Formula	Symmetry	System	Method	Remark	Energy of formation [eV per atom]	observed
Nb4P4Se3S	C2	-	DFT-PBEsol	-	-0.85	-
Bi4Sb4SeSTe10	P1	-	DFT (LDA)	-	-0.17	-
Cd3Se2Te	P6_3mc	-	DFT-PBEsol	-	-0.47	-
Ti2MnCo	P4/mmm	-	DFT-PBEsol	-	-0.43	-
Na3Bi	Fm-3m	-	PET-MAD-S 1.6 (machine-learned potential)	-	-0.49	Na3Bi (P63/mmc): formation enthalpy -191 kJ/mol, or -0.494 eV/atom
wurtzite ZnTe	P63mc	-	PW91	doubtful: it includes the strain energy of another functional's geometry	-0.47	ZnTe (cubic, F-43m): formation enthalpy -120 kJ/mol
WMoS2Se2	Pm	-	r²SCAN+D3(BJ)	-	-0.85	-
Ge2Si5C	I-4	-	DFT-PBEsol	doubtful: it includes the strain energy of another functional's geometry	0.09	-
NbMoAs4	C2/m	-	DFT-PBE	-	-0.18	-
CaY2Te2Se2	P2/m	-	PET-OMat-S+D3(BJ) (machine-learned potential)	-	-1.71	-
Ru2GeSi	P2_1	-	DFT-PBE	-	-0.43	-
Mg2Cd2HgSe5	C2	-	r²SCAN+D3(BJ)-ATM	-	-0.93	-
Sc4HfZrO10	Amm2	-	DFT-PBE	-	-3.55	-
Zr3Si	P42/n	-	DFT-PBEsol	-	-0.62	formation enthalpy -52 kcal/mol (single crystal, 298.15 K)
MgSnGe4O6	Pmm2	-	DFT-r2SCAN	doubtful: it includes the strain energy of another functional's geometry	-1.36	-
chalcopyrite AgAlTe2	-	-	DFT (LDA)	-	-0.30	-
In3PAsSb	Cm	-	DFT (LDA)	doubtful: it includes the strain energy of another functional's geometry	-0.13	-
Sn3SiO8	P2	-	MACE-MPA-0 (machine-learned potential)	-	-1.98	-
GeSnO4	C2	-	LAK	doubtful: it includes the strain energy of another functional's geometry	-1.66	-
Pt4Bi7Sb	R3	-	SCAN	doubtful: it includes the strain energy of another functional's geometry	-0.33	-
Rb3Cr2Cl9	P6_3/mmc	-	r²SCAN+rVV10	-	-1.97	-
Al4TeSeO2	-	ultrathin sheet	DFT-r2SCAN	-	-1.37	-
rutile GeO2	P42/mnm	-	DFT-PBE	-	-1.56	formation enthalpy -580.1 kJ/mol, or -2.004 eV/atom (298.15 K)
CdHgTe2	R3m	-	DFT-PBE	-	-0.33	-
Mg2Sn3Ge3O8	Pm	-	WC	-	-1.55	-
Sc2Al3InN6	Cm	-	vdW-DF-cx	-	-1.45	-
Sc3B2Al3N8	Pm	-	DFT (LDA)	doubtful: it includes the strain energy of another functional's geometry	-1.51	-
GaSe	P63/mmc	-	MACE-MPA-0 (machine-learned potential)	-	-0.35	GaSe (phase not stated): formation enthalpy -161.2 kJ/mol
monoclinic CoGe	C2/m	-	MACE-MPA-0 (machine-learned potential)	-	-0.22	-
PbGe2C	P-6m2	-	PET-MAD-S 1.6 (machine-learned potential)	-	0.63	-
orthorhombic Cu2GeSe3	Imm2	-	DFT (LDA)	doubtful: it includes the strain energy of another functional's geometry	-0.20	formation enthalpy -173.9 kJ/mol (298 K, EMF)
W4Co4B2AsP	Pm	-	MACE-MPA-0 (machine-learned potential)	-	-0.33	-